Computed values

When MgHgSi2Sb4 (I-4) is calculated with PET-MAD-S 1.6 (machine-learned potential), the C44 is 28.96 GPa, the isotropic Poisson ratio (VRH) is 0.301, the isotropic aggregate VP is 3.804 km s⁻¹, the transverse wave speed cT in a polycrystalline solid is 2.028 km s⁻¹ and the Debye temperature from elastic constants is 216.6 K.

When Sc3ZnGa2 (P4/mmm) is calculated with HSE, the electronic density of states near the Fermi level (within about 0.2 eV) is 0.396 states/eV per atom.

When In3AlP2As2 (C2) is calculated with SevenNet-0 (machine-learned potential), the mean atomic volume is 26 Å³ per atom.

When Hg2Zn4S5Se (R3m) is calculated with HSE, the formation energy per atom is -0.7 eV per atom.

When Ba2Sr2O3 (Cmm2) is calculated with HSE, the frequency of the highest optical mode at Γ in the computed cell is 342.9 cm⁻¹ and the Ba4O3–Sr4O3 mixing energy (P-43m endmembers as reference) is 10.06 meV/atom.

We ran r2SCAN+D3(BJ) on Hg3Al3Sb3SO2 (Cm) and found that its conduction-band effective mass is 0.25 m₀.

Measurements on PdSi (Pnma) find a volume of 14.51 Å³/atom (diffraction). We ran AM05 on PdSi (palladium monosilicide) (P4/nmm) and found that its mean atomic volume is 14 Å³ per atom.

When unstrained ZrO2 (tetragonal, P42/nmc) is measured, the band gap is 5.8 eV. When tetragonal zirconia (+1.5% shear strain between [100] and [001]) is calculated with HSE, the calculated band gap is 5.7 eV.

We ran GGA-PBEsol on ZrTi2Ni3Si3 (P3m1) (+3% biaxial strain in the (0001) plane, other dimensions held) (remark: doubtful) and found that its orientationally averaged electronic relative permittivity εr,∞ is 21.69 and its long-wavelength index of refraction (isotropic average) is 4.657.

When Y2CoZnC (P4/mmm) is calculated with r²SCAN, the formation energy per atom is -0.4 eV per atom.

We ran LDA on ordered Ge0.75Sn0.25Te (I-42m) and found that its minimum optical phonon frequency ω_min at the Γ point (imaginary modes negative) is -77.19 cm⁻¹.

When W2GaC (P6_3/mmc) (at 1.5 GPa) is calculated with r²SCAN, the mean atomic volume is 13 Å³ per atom.